Calculated properties

Calculations on Li3Pb intermetallic (Fm-3m, No. 225) (at 3 GPa) with BEEF-vdW (remark: doubtful: the result may have an error that comes from the set-up or the analysis; without LO-TO splitting) yield a top zone-centre optical mode of 425 cm⁻¹.

Calculations on Fr2RbH3 (francium rubidium hydride) (I4/mmm, No. 139) (-1% biaxial strain in the (100) plane) with SG4 (remark: without LO-TO splitting) yield a top zone-centre optical mode of 636 cm⁻¹.

With MS1, we obtain for TiZrSeTe3 (P3m1) a theoretical energy band gap of 0.00 eV.

In experiments on AlN (P63mc), the volume is 10.43 Å³/atom (diffraction). With DFT-HSE06, we obtain for AlN (aluminum nitride) (P63/mmc, No. 194) an atomic volume of 8.4 Å^3/atom.

With vdW-DF-cx, we obtain for ZrIrGe (zirconium iridium germanide) (P-6m2, No. 187) (remark: without LO-TO splitting) a top zone-centre optical mode of 242 cm⁻¹.

With DFT-HSE06, we obtain for Ca3PN3 (P4/mmm, No. 123) (remark: without LO-TO splitting) a top zone-centre optical mode of 1138 cm⁻¹.

With HSE03, we obtain for Rb2BaPtO4 (I-4m2) (on the lattice of K2BaPtO4) (remark: doubtful) a theoretical energy band gap of 0.22 eV.

With DFT-r2SCAN, we obtain for In4Al2P3Sb3 (P3m1, No. 156) a lowest optical phonon frequency at Γ (imaginary shown as negative) of 27.94 cm⁻¹.

With DFT-r2SCAN, we obtain for BaV2PdO8 (P-3) (-2% biaxial strain in the (11-20) plane) a theoretical energy band gap of 2.06 eV.

With DFT-r2SCAN, we obtain for ordered BeZn0.5Hg0.5S2 (P-42m, No. 111) (+0.5% biaxial strain in the (001) plane) (remark: without LO-TO splitting) a top zone-centre optical mode of 532 cm⁻¹.

With DFT-PBEsol, we obtain for Na4OBrI (I4mm, No. 107) (remark: doubtful) a directionally averaged hole effective mass (harmonic mean) of 2.001 m0.

With DFT-r2SCAN, we obtain for VCu (Pm-3m) a formation energy per atom of 0.29 eV per atom.

Calculations on MgAg2Zn (P4/mmm) with TM yield a formation energy per atom of -0.11 eV per atom.

Calculations on Mn2Ge (manganese germanide) (I4/mmm, No. 139) with DFT-HSE06 yield a theoretical energy band gap of 0.00 eV.

With DFT-r2SCAN, we obtain for ScAgGa intermetallic (P-6m2, No. 187) (+0.75% uniaxial strain along [1-100]) (remark: without LO-TO splitting) a top zone-centre optical mode of 210 cm⁻¹.

With r²SCAN+D3(BJ), we obtain for AgC2SeSO6F6 (P1, No. 1) a formation energy per atom of -1.18 eV per atom.